CsTaW3Te2S6 [P63/mmc] by r²SCAN+rVV10 => mean atomic volume 26 Å³/atom
LiAgCaZrF8 [C2, no. 5] by HSE06 hybrid DFT => mean atomic volume 13 Å³/atom
NbV2C2 [R-3m, no. 166] by r2SCAN meta-GGA => mean atomic volume 11 Å³/atom
Tl2Sc6Sb3Te6 [P-31m] by r2SCAN meta-GGA => mean atomic volume 31 Å³/atom
hexagonal Nd(OH)3 by r2SCAN meta-GGA => mean atomic volume 10 Å³/atom
LiCa7Mn8Te8O48 [P312] by r²SCAN+U => mean atomic volume 12 Å³/atom
GdAlO3 [Ia-3, no. 206] by r2SCAN meta-GGA => mean atomic volume 12 Å³/atom [experiment: GdAlO3 (Pnma): volume = 10.38 Å³/atom (295 K, diffraction)]
BaCu4Al [Cmmm, no. 65] by r2SCAN meta-GGA => mean atomic volume 18 Å³/atom